[r²SCAN+rVV10] La4HF3Cl8 (space group #44), at 1.5 GPa: calculated minimum direct band gap = 4.467 eV
[HSE06] Sr3Sc2O5Te (space group #123): bulk modulus K = 88 GPa
[r²SCAN0] Mg6SnO8 (space group #225), under biaxial strain of +0.75% in the (001) plane: calculated band-gap energy = 6.7 eV
[PBEsol] Ba2CoCuN2 (space group #47), keeping the Ca2CoCuN2 lattice: density of states within about 0.4 eV of the Fermi energy = 0.483 states/eV per atom
[PBEsol] ZrNiGa (space group #189): density of states within about 0.2 eV of the Fermi energy = 0.404 states/eV per atom
[mBJ] CsNbN2 (space group #227): median optical transition energy = 4.606 eV
[r²SCAN-L] CoPt2Ni3GeSi5 (space group #25) (remark: doubtful: it includes the strain energy of another functional's geometry): E_f = -0.3 eV/atom
[HSE06] copper cadmium germanium sulfide (Cu2CdGeS4) (space group #40): calculated band-gap energy = 0.0 eV; vs lab value: Cu2CdGeS4 (orthorhombic wurtzite-like, Pmn21): band gap = 2.05 eV (quoted from earlier experiment)